Computed values

Mo1 Nb1 Si6 V1 in P2; PBE; volume: 13.7 A^3/atom
fcc In; r2SCAN; volume: 26.2 A^3/atom; vs lab value: In (I4/mmm): volume = 26.14 Å³/atom (diffraction)
F1 H2 La1 in P6/mmm, -0.8% uniaxial strain parallel to [11$\bar{2}$0]; WC; volume: 17.1 A^3/atom
auricupride (AuCu$_{3}$); CHGNet 0.3.0 (machine-learned potential); volume: 13.4 A^3/atom; vs lab value: volume = 13.08 Å³/atom (diffraction)
Al5 In1 P6 in P3m1; PBEsol; volume: 21.2 A^3/atom
Al1 Cu1 Ni1 in P3m1; EAM (force field) (remark: doubtful: it relaxed to a cell whose proportions differ from the given one's by over 8%); volume: 13.1 A^3/atom
Co1 Na3 O3 in I$\bar{4}$3m, -2.25% uniaxial strain parallel to [001]; PBE; volume: 15.7 A^3/atom; vs lab value: unstrained Co1 Na3 O3 (P-1): volume = 13.78 Å³/atom (diffraction)
In3 O6 Sc1 in R32; SevenNet-0 (machine-learned potential); volume: 13.0 A^3/atom
Fe4Co3Mn in P4/mmm; MACE-MPA-0 (machine-learned potential); volume: 11.6 A^3/atom
La1 Lu1 Ru6 Si4 in P6/mmm, ε$_{biax}$ = -1% in the (0001) plane; r2SCAN; volume: 16.0 A^3/atom
TaVO5 in P21/m; PBEsol; volume: 12.8 A^3/atom; vs lab value: TaVO5 (Pnma): volume = 16.19 Å³/atom (diffraction)
Mn1 N4 Sc2 Si1 in P$\bar{6}$m2; PBE; volume: 11.8 A^3/atom